1. hexagonal RbScO$_{2}$ (No. 194): r2SCAN bulk modulus 106 GPa
2. DyPt3Be2 (P6/mmm): r2SCAN bulk modulus 182 GPa
3. tetragonal MgZn$_{12}$ (No. 139): r2SCAN bulk modulus 84 GPa
4. rhombohedral Cs$_{3}$SbS$_{4}$ (No. 160): r2SCAN+rVV10 bulk modulus 17 GPa
5. Li2O (Fm-3m): r2SCAN bulk modulus 87 GPa [measured: bulk modulus = 82 GPa (300 K, from elastic constants by inelastic neutron scattering)]
6. orthorhombic La$_{2}$CeO$_{5}$ (No. 44), spin-restricted: r2SCAN bulk modulus 120 GPa
7. trigonal Pa$_{2}$CN$_{2}$ (No. 164): r2SCAN bulk modulus 211 GPa
8. hexagonal LiB$_{3}$ (No. 191): r2SCAN bulk modulus 115 GPa
9. tetragonal Li$_{2}$CaSnS$_{4}$ (No. 121): r2SCAN bulk modulus 36 GPa
10. orthorhombic SrSnO3 (Pnma): r2SCAN bulk modulus 162 GPa
11. tetragonal Mg$_{2}$NCl (No. 122): r2SCAN bulk modulus 63 GPa
12. cubic TmMgZn$_{4}$ (No. 216): r2SCAN bulk modulus 78 GPa
13. Nd3TaO7 (C2221): r2SCAN bulk modulus 139 GPa
14. LaTaO4 (C2/c): r2SCAN bulk modulus 137 GPa
15. rhombohedral Li$_{4}$ZnP$_{2}$ (No. 166): r2SCAN bulk modulus 53 GPa
16. hexagonal LaCuCd (No. 189): PBEsol bulk modulus 68 GPa
17. NaHfZr2N4 (Cmmm): r2SCAN bulk modulus 212 GPa
18. double perovskite NaBa$_{2}$ReO$_{6}$: r2SCAN bulk modulus 94 GPa
19. SrLaNi4P4 (P4/nmm): r2SCAN bulk modulus 94 GPa
20. trigonal Fe$_{5}$Co$_{4}$Si$_{3}$ (No. 156): r2SCAN bulk modulus 244 GPa
21. BeTe (F-43m): r2SCAN bulk modulus 59 GPa [measured: bulk modulus = 66.8 GPa (zinc blende (B3), powder, 300 K)]
22. triclinic Hg$_{3}$V$_{2}$O$_{8}$ (No. 2): r2SCAN+rVV10 bulk modulus 68 GPa
23. trigonal Na$_{2}$BaHgSb$_{2}$ (No. 156): r2SCAN bulk modulus 32 GPa
24. cubic PdAsS (No. 198): r2SCAN bulk modulus 110 GPa
25. tetragonal KTeOF$_{3}$ (No. 86): r2SCAN bulk modulus 25 GPa
26. AuCu3-type YPd$_{3}$: r2SCAN bulk modulus 138 GPa
27. cubic ThO$_{2}$ (No. 225): r2SCAN bulk modulus 200 GPa [measured: bulk modulus = 195.3 GPa]
28. monoclinic Ba$_{2}$NHI$_{2}$ (No. 14): r2SCAN+rVV10 bulk modulus 25 GPa
29. Tm6Zn23 (Fm-3m): r2SCAN bulk modulus 90 GPa
30. cubic YPd$_{2}$In (No. 225): PBEsol bulk modulus 119 GPa
31. monoclinic Ac$_{2}$MgSnO$_{6}$ (No. 14): r2SCAN bulk modulus 138 GPa
32. AgAsF6 (R-3), no spin: r2SCAN bulk modulus 17 GPa